| compound | space group | case | experiment | method | remark | result |
|---|---|---|---|---|---|---|
| Cu2 Sr1 | #227 | - | - | DFT-r2SCAN | - | average DOS within approximately ±0.2 eV of the Fermi level 0.656 states/eV per atom |
| zinc orthosilicate (Zn2SiO4) | #121 | at 12 GPa | Zn2SiO4 (R-3) at ambient pressure: volume 12.42 Å³/atom (diffraction) | DFT-r2SCAN | - | volume 11 Å3/atom |
| Cd2OSe | I-42d | - | - | DFT-r2SCAN | - | volume 22 Å3/atom |
| Al1 Lu2 O6 Sc1 | #12 | - | - | DFT-HSE06 | - | volume 11 Å3/atom |
| magnesium dihydride (MgH2) | #225 | - | - | PET-OMAD-S (machine-learned potential) | - | ΔE relative to the rutile structure 76.47 meV atom⁻¹ |
| Co3 Ru2 | #12 | - | - | HSEsol | doubtful | volume 12 Å3/atom |
| rubidium monogermanide (RbGe) | #189 | - | - | DFT-HSE06 | - | computed band gap 1.6 eV |
| Ni5 Ti1 | #65 | - | - | DFT-r2SCAN | - | a 3.530 angstrom; lattice parameter b 10.56 angstrom; lattice constant c 3.562 angstrom; mass density 8.534 g/cm3; mean nearest-neighbour distance 2.472 angstrom; minimum first-shell distance around Ni 2.439 angstrom |